Ca2SbTaO6 (I4/m, tetragonal) was studied in DFT (LDA), where its calculated lowest direct bandgap equals 1.621 eV.

InGaSSe (P-6m2, hexagonal) (under biaxial strain of -0.75% in the (0001) plane) was studied in optB88-vdW, where its calculated lowest direct bandgap equals 0.711 eV.

MgCdZnO3 (Cm) (+0.5% biaxial strain in the (001) plane) was studied in DFT-PBEsol, where its calculated lowest direct bandgap equals 0.738 eV.

Ga4Al2P5Sb (Cm, monoclinic) (under biaxial strain of +1.6% in the (010) plane) was studied in vdW-DF-C09, where its calculated lowest direct bandgap equals 0.502 eV.

InAlO3 (R3m) (-2% biaxial strain in the (11-20) plane) was studied in HSE06@PBE, where its calculated lowest direct bandgap equals 4.253 eV.

A nanosheet of GaSe (constrained to the GaTe lattice) was studied in DFT-PBE, where its calculated lowest direct bandgap equals 0.702 eV.

A nanosheet of WSSe was studied in DFT-PBEsol, where its calculated lowest direct bandgap equals 1.712 eV.

Within DFT-PBE, LiLu4AlSe8 (F-43m, cubic) (under biaxial strain of +2.4% in the (110) plane) is found to have a calculated lowest direct bandgap of 0.469 eV.

Within GW (G₀W₀@PBE), CdHgBr4 (P-4m2, tetragonal) is found to have a calculated lowest direct bandgap of 3.074 eV.

BaSrHf2O6 (P4/mmm, tetragonal) (+3% biaxial (001) strain at constant perpendicular cell length) was studied in HSE06@PBE, where its calculated lowest direct bandgap equals 5.530 eV.

Within r2SCAN+rVV10, MoWS4 (P-3m1, trigonal) is found to have a calculated lowest direct bandgap of 1.583 eV. Experiment gives MoWS4 (alloy, P63/mmc) a smallest direct gap of 1.85 eV (photoluminescence).

Within DFT-HSE06, CuAu-ordered Ga2PAs is found to have a calculated lowest direct bandgap of 1.722 eV. As measured, GaP0.5As0.5 (alloy, F-43m) has a smallest direct gap of 2.04 eV (polycrystal, 1e+17 carriers per cm³, 300 K, electroreflectance).

Within DFT-PBEsol, Al4SeS3 (Pm) is found to have a calculated lowest direct bandgap of 1.823 eV.

Within HSE06@PBE, GaAlN2 (P3m1, trigonal) (under biaxial strain of +1.6% in the (0001) plane) is found to have a calculated lowest direct bandgap of 3.816 eV.

Within optB88-vdW, InGa3Al2N6 (Cm) (+2% biaxial strain in the (001) plane) is found to have a calculated lowest direct bandgap of 1.594 eV.

Within PW91, LiCaAlF6 (P312, trigonal) is found to have a calculated lowest direct bandgap of 7.787 eV. In experiments on LiCaAlF6 (P-31c), the optical gap is 10.7 eV (optical absorption edge).